1. CuBiTeSe (010) (space group Pmc2$_1$, orthorhombic), 4.4-Å-thick slab: GGA-PBE VBM depth below vacuum 4.58 eV
2. w-BN (space group P63mc), (11-20) surface, 7.7 Å film: GGA-PBE VBM depth below vacuum 6.63 eV
3. BaPbSSe (11$\bar{2}$0) (space group R3m, rhombohedral), 9.0-Å-thick slab: HSE06@PBE VBM depth below vacuum 4.60 eV
4. hexagonal GaTe (space group P63/mmc), sheet, 3 layers: rev-vdW-DF2 VBM depth below vacuum 4.96 eV [experimental value: GaTe (C2/m): ionisation energy 4.95 eV]
5. ordered In$_{0.5}$Ga$_{0.5}$S$_{0.5}$Se$_{0.5}$ (space group P3m1, trigonal), two-dimensional (2D) nanosheet, number of layers: 1: HSE06@PBE VBM depth below vacuum 6.33 eV
6. Na$_2$LiF$_3$ (10$\bar{1}$0) (space group P$\bar{3}$m1, trigonal), 5.5-Å-thick slab: HSE06@PBE VBM depth below vacuum 9.32 eV
7. Ta$_2$O$_5$ (110) (space group Cmmm, orthorhombic), 11.1-Å-thick slab: DFT-LDA VBM depth below vacuum 6.83 eV
8. PdSeS (010) (space group P2$_1$2$_1$2$_1$, orthorhombic), 8.6-Å-thick slab: GGA-PBEsol VBM depth below vacuum 4.84 eV
9. ordered In$_{0.5}$Ga$_{0.5}$Se (space group R3m, rhombohedral), two-dimensional (2D) nanosheet, number of layers: 1: DFT-LDA (remark: doubtful) VBM depth below vacuum 6.22 eV
10. GeSSe (space group P3m1, trigonal), two-dimensional (2D) nanosheet, 3 layers thick: r2SCAN+D3(BJ) (remark: doubtful) VBM depth below vacuum 6.30 eV
11. GaSe (space group P-6m2), sheet, 3 layers: DFT-LDA VBM depth below vacuum 5.47 eV [experimental value: GaSe (P-6m2): ionisation energy 5.4 eV (ultraviolet photoemission in ultrahigh vacuum)]
12. CuTaS$_3$ (001) (space group Pnma, orthorhombic), 17.5-Å-thick slab: HSE VBM depth below vacuum 6.17 eV
13. GaBi, film, in (110) orientation,, approximately 9 Å thick: GGA-PBEsol VBM depth below vacuum 4.05 eV
14. WSeTe, two-dimensional (2D) nanosheet: HSE (remark: doubtful) VBM depth below vacuum 5.70 eV
15. MgZnO2 (space group P3m1), (11-20) surface, 4.9 Å film: GGA-PBEsol VBM depth below vacuum 5.74 eV
16. CsTlClBr (space group P4mm), (110) surface, 6.9 Å film: GGA-PBEsol VBM depth below vacuum 5.27 eV
17. WSSe (space group P$\bar{3}$m1, trigonal), two-dimensional (2D) nanosheet, number of layers: 1: DFT-LDA (remark: doubtful) VBM depth below vacuum 5.25 eV
18. NaNCO (11$\bar{2}$0) (space group R3m, rhombohedral), 3.5-Å-thick slab: DFT-LDA VBM depth below vacuum 6.87 eV
19. Na$_2$Te, film, in (110) orientation,, approximately 8 Å thick: PBE+D3(BJ) VBM depth below vacuum 4.56 eV
20. TiSSe (space group R3m), sheet, 2 layers: r2SCAN+rVV10 (remark: doubtful) VBM depth below vacuum 6.51 eV
21. ordered AlP$_{0.5}$As$_{0.5}$ (11$\bar{2}$0) (space group R3m, rhombohedral), 3.9-Å-thick slab: GGA-PBEsol VBM depth below vacuum 5.85 eV
22. GaBNP (space group R3m), (11-20) surface, 4.8 Å film: GGA-PBE VBM depth below vacuum 5.23 eV
23. ordered Ga$_{0.5}$Al$_{0.5}$As (100) (space group Pmn2$_1$, orthorhombic), 6.0-Å-thick slab: SCAN VBM depth below vacuum 5.44 eV
24. HfSn3S6Se2, sheet: r²SCAN VBM depth below vacuum 6.59 eV